DFT results

zinc-blende boron phosphide (space group F4̄3m, #216); r²SCAN; average volume per atom: 11.6 Å³/atom [lab value: volume = 11.68 Å³/atom (diffraction)]